[PBEsol] BaCaNi4P4 (P4/mmm): volume per atom = 15.8 Å3/atom
[HSE06] Nb₂SrK₂O₇ (I4/mmm): volume per atom = 14.3 Å3/atom
[r2SCAN+rVV10] Zn₂SbI (I-42d): volume per atom = 30.3 Å3/atom
[r2SCAN] Al₂Er₄O₉ (P2₁/c): volume per atom = 13.1 Å3/atom
[r2SCAN+D4] RhHg₂SeF₅ (Cm): volume per atom = 16.9 Å3/atom
[r2SCAN] Zn2In(BO3)Br2 (R32): volume per atom = 22.8 Å3/atom
[PBEsol] zirconium silicon telluride (P4/nmm): volume per atom = 20.8 Å3/atom [experimental value: volume = 21.66 Å³/atom (295 K, diffraction)]
[r2SCAN+rVV10] zinc diiodide (C222): volume per atom = 36.0 Å3/atom
[r2SCAN] sodium tin trifluoride (P6₃mc): volume per atom = 17.7 Å3/atom
[r2SCAN+U] MnSrLi₂F₆ (R3): volume per atom = 11.4 Å3/atom
[r2SCAN] Pd₄LaCa₃ (Im-3m): volume per atom = 22.3 Å3/atom
[r2SCAN] SrTm2UO7 (Cmcm): volume per atom = 14.3 Å3/atom
[r2SCAN] Fe₄SrLiP₄ (P4/mmm): volume per atom = 15.0 Å3/atom
[r2SCAN] Cu₂Sr₂KI₂ (P-6m2): volume per atom = 32.6 Å3/atom
[r2SCAN+rVV10] CuNaS (P6₃/mmc): volume per atom = 17.3 Å3/atom
[r2SCAN+rVV10] YKGeS₄ (P2₁): volume per atom = 24.8 Å3/atom
[r2SCAN] Mg2AsI (R-3m): volume per atom = 27.0 Å3/atom
[PBEsol] CoReB (Pnma): volume per atom = 9.7 Å3/atom [experimental value: volume = 9.94 Å³/atom (diffraction)]
[r2SCAN] KRbO (Pnma): volume per atom = 21.3 Å3/atom
[r2SCAN] Cu₂Ba₂I (P-6m2): volume per atom = 32.8 Å3/atom
[r2SCAN+rVV10] diindium triselenide (Cc): volume per atom = 29.1 Å3/atom [experimental value: In2Se3 (R-3m): volume = 27.85 Å³/atom (diffraction)]
[vdW-DF-cx] LiSbPoO6 (P312): volume per atom = 13.1 Å3/atom
[optB86b-vdW] Bi₄Ba₄I₃ (I4/mmm): volume per atom = 39.5 Å3/atom
[r2SCAN] C2S (Pna2₁): volume per atom = 12.9 Å3/atom [experimental value: Ca2SiO4 (P21/c): volume = 12.32 Å³/atom (diffraction)]
[r2SCAN] BaSrTiO4 (I4mm): volume per atom = 14.5 Å3/atom
[r2SCAN+rVV10] Ca₂GeH₂ (I4/mmm): volume per atom = 17.1 Å3/atom
[r2SCAN] Al₃Ti₂Li₇ (P4mm): volume per atom = 17.3 Å3/atom
[r2SCAN] CeCa₂Si₅ (Amm2): volume per atom = 22.1 Å3/atom
[r2SCAN] Ca3TlH4 (P4/mmm): volume per atom = 17.2 Å3/atom
[r2SCAN+U] NiSm₂BaO₅ (Immm): volume per atom = 14.4 Å3/atom [experimental value: volume = 14.36 Å³/atom (diffraction)]
[r2SCAN] RhCaSi₃ (I4mm): volume per atom = 17.1 Å3/atom
[r2SCAN] Nb₂BP₃O₁₄ (P1): volume per atom = 13.3 Å3/atom